Computed values

[PBE+D3(BJ)] WS2 [P63/mmc], +1.5% biaxial strain in the (0001) plane: theoretical minimum direct band gap = 1.636 eV [measured: WS2 (P63/mmc): smallest direct gap 1.97 eV (roughly, as the A exciton's energy, at an unstated temperature, by spectroscopic ellipsometry, on exfoliated multilayer flakes)]
[rev-vdW-DF2] Al2GaAs3 [Imm2, orthorhombic], +1% biaxial strain in the (001) plane: theoretical minimum direct band gap = 1.231 eV
[B3LYP] Zn3STe2 [I-4m2]: theoretical minimum direct band gap = 2.188 eV
[WC] SnSi3O8 [C2/m, monoclinic], +2% biaxial strain in the (010) plane, other dimensions held: theoretical minimum direct band gap = 2.704 eV
[DFT-PBEsol] CaF2 [Fm-3m, cubic]: theoretical minimum direct band gap = 7.509 eV [measured: smallest direct gap 12.1 eV (far-UV reflectance)]
[DFT-HSE06] GaInN2 [P3m1, trigonal]: theoretical minimum direct band gap = 1.455 eV [measured: In0.5Ga0.5N (alloy, wurtzite, P63mc): band gap 1.75 eV (film, 295 K, optical absorption)]
[DFT-PBEsol] SnGeSi2O8 [P1, triclinic], +2.4% biaxial strain in the (001) plane, other dimensions held: theoretical minimum direct band gap = 3.186 eV
[PBE+D3(BJ)] ZrHf2S6 [R-3, rhombohedral], +2% biaxial strain in the (0001) plane, other dimensions held: theoretical minimum direct band gap = 1.553 eV